{"formula": "Al2TeSe", "sg": "P3m1", "xc": "PET-OMat-S+D3(BJ) (machine-learned potential)", "shear modulus (Hill average) [GPa]": 12.51, "Young's modulus (Hill average) [GPa]": 32.72, "elastic constant C11 [GPa]": 76.58, "elastic constant C12 [GPa]": 24.63, "elastic constant C13 [GPa]": 10.11, "elastic constant C33 [GPa]": 35.74}
{"formula": "A15 PtV3", "sg": "Pm-3n", "case": "-1% [111] uniaxial strain", "xc": "MEAM (force field)", "energy relative to the unstrained cell [meV/atom]": 0.520, "uniaxial stress, positive in tension [GPa]": -1.191}
{"formula": "plutonium iridium boride PuIr3B2", "sg": "P6/mmm", "case": "(0001) plane strained biaxially by +1.6%", "xc": "MACE-MPA-0 (machine-learned potential)", "volume [Å³ per atom]": 14}
{"formula": "HfZrMo2S4Se4", "sg": "C2/m", "xc": "rev-vdW-DF2", "volume [Å³ per atom]": 21}
{"formula": "intermetallic LiTiCoSn", "sg": "F-43m", "xc": "DFT (PBEsol)", "volume [Å³ per atom]": 14}
{"formula": "titanium disulfide", "sg": "Pa-3", "xc": "DFT (LDA)", "volume [Å³ per atom]": 17, "lab value": "TiS2 (C2/m): volume 39.12 Å³/atom (diffraction)"}
{"formula": "Rb2MgMnF6", "sg": "Fm-3m", "case": "spins alternating (111) planes", "xc": "hybrid DFT (HSE06)", "net moment [μB per atom]": 0.0}
{"formula": "scandium phosphate", "sg": "P6222", "case": "fixed AlPO4 cell", "xc": "hybrid DFT (HSE06)", "mean distance to the nearest neighbour [Å]": 1.538, "mean distance from the Sc site to its 4 nearest neighbours [Å]": 1.829}